[MEAM (force field)] Ni₅Fe₂Co [Cmmm]: mean atomic volume = 11.3 A^3/atom
[SevenNet-l3i5 (machine-learned potential)] La2Ni4CoSi3 [P-4m2]: mean atomic volume = 15.9 A^3/atom
[SCAN] rock-salt ZrN [Fm3̄m]: mean atomic volume = 12.0 A^3/atom [experiment: volume 11.99 Å³/atom (diffraction)]
[PBEsol] Ag₄FeY₅ [P4/mmm]: mean atomic volume = 22.1 A^3/atom
[HSE06] Bi₂Pb₇ [P3̄1m], biaxially strained by -0.8% in the (0001) plane: mean atomic volume = 30.8 A^3/atom
[PET-MAD-S 1.6 (machine-learned potential)] Ca3WO6 [P21/c], at 4.5 GPa: mean atomic volume = 12.4 A^3/atom [experiment: Ca3WO6 (P21/c) at ambient pressure: volume 12.91 Å³/atom (diffraction)]
[optPBE-vdW] Co₁₀WNb [P312], at 4.5 gigapascals: mean atomic volume = 11.5 A^3/atom
[SevenNet-0 (machine-learned potential)] V5Cr4 [I4/mmm]: mean atomic volume = 12.3 A^3/atom
[r2SCAN] palladosilicide (Pd₂Si), biaxially strained by -2% in the (101̄0) plane: mean atomic volume = 13.9 A^3/atom [experiment: unstrained Pd2Si (P-62m): volume 13.94 Å³/atom (diffraction)]
[MACE-MPA-0 (machine-learned potential)] TlSe-type In₀.₅Ga₀.₅Se [I4/mcm], I4/mcm starting geometry: mean atomic volume = 27.2 A^3/atom
[PET-MAD-S 1.6 (machine-learned potential)] MgHg2Zn3S6 [Pmm2], at 2 GPa: mean atomic volume = 21.5 A^3/atom
[PBEsol] SnMgCu₂S₂Se₂ [C2]: mean atomic volume = 21.9 A^3/atom
[r2SCAN] PbSnBeMgP₄ [I4̄]: mean atomic volume = 22.9 A^3/atom
[PBEsol] Sr2MgH6 [P-3m1], +1% uniaxial strain along [11-20]: mean atomic volume = 11.8 A^3/atom
[r²SCAN+rVV10] C₅H₄N₂O₃S₂ [P1̄], at 2 gigapascals: mean atomic volume = 9.9 A^3/atom [experiment: C5H4N2O3S2 (P-1) at ambient pressure: volume 11.38 Å³/atom (293 K, diffraction)]
[HSE06] AuAgBaSiTe₃Se [P1]: mean atomic volume = 31.8 A^3/atom
[r2SCAN] Sc₄As₂Se₃ [C2/m], [010] axis strained uniaxially by +3%: mean atomic volume = 23.7 A^3/atom
[r2SCAN] Ba4O3 [R-3m], at 4 GPa: mean atomic volume = 24.2 A^3/atom
[r2SCAN] LaLi₂KI₆ [R3]: mean atomic volume = 39.4 A^3/atom
[r2SCAN] PbCoIrO₆ [P3̄1m] (remark: doubtful: the cell may not be fully relaxed): mean atomic volume = 11.5 A^3/atom
[PBEsol] zinc-blende GaN [F4̄3m]: mean atomic volume = 11.4 A^3/atom [experiment: GaN (P63mc): volume 11.52 Å³/atom (diffraction)]
[SevenNet-0 (machine-learned potential)] PtCs₄O₄ [C2/m], biaxially strained by +1.5% in the (001) plane: mean atomic volume = 26.7 A^3/atom
[rVV10] C₄H₄O₂ [P2₁]: mean atomic volume = 9.9 A^3/atom [experiment: volume 10.67 Å³/atom (226 K, diffraction)]
[MACE-MPA-0 (machine-learned potential)] PbSe₂ [Fm3̄m]: mean atomic volume = 28.3 A^3/atom